Calculated properties

Crystal, Symmetry, System, observed, Method, Remark, Result
AuCu, P-6m2, -, AuCu (P4/mmm): formation enthalpy = -18 kJ/mol, DFT-LDA, -, formation energy from the elements 0.05 eV atom⁻¹
Zn2CaPBr3, Pm, -, -, PET-OMAD-S+D3(BJ) (machine-learned potential), -, lowest zone-center optical phonon frequency (negative if imaginary) 47.97 cm^-1
Sr2NH (strontium nitride hydride), P-3m1, -, -, WC+SOC, -, calculated minimum direct energy gap 1.773 eV
WZrN, P31m, -, -, DFT-LDA, doubtful: it includes the strain energy of another functional's geometry, formation energy from the elements -1.06 eV atom⁻¹
K2SnMg2Te4, C2/m, -, -, GGA-PBEsol, without LO-TO splitting, highest Γ-point phonon frequency 291 cm^-1
L12 InPt3, Pm-3m, "uniaxial ε_[001] = +3.6%, ε⊥ = 0", -, r²SCAN, without LO-TO splitting, highest Γ-point phonon frequency 166 cm^-1
BiZn2SbO6, R-3, -, -, GGA-PBEsol, without LO-TO splitting, highest Γ-point phonon frequency 633 cm^-1
Cd4PbSe5, Imm2, -, -, DD-RSH-CAM+SOC, -, calculated bandgap 2.13 eV
GaAlBaO4, Cc, -, -, r²SCAN+D4, -, mean atomic volume 15.2 Å³/atom
TlPF4, C2, -, -, GGA-PBEsol, -, average ε∞ 2.650; directionally averaged long-wavelength refractive index 1.628
Zn3SeTe2, Pmm2, -, -, PET-MAD-S 1.6 (machine-learned potential), -, mean atomic volume 26.5 Å³/atom
ordered Sn0.1Si0.9, Imm2, -, -, GGA-PBEsol, -, mean atomic volume 21.2 Å³/atom